TmCd (Pm-3m): theory against experiment

Lattice constant a. Calculations give 3.782 Å with PBE. Measurements give 3.66 Å.

Volume. Calculations give 27.06 Å³/atom with PBE and 26.09 Å³/atom with PBE+D3+U. Experiment gives 24.21 Å³/atom (diffraction).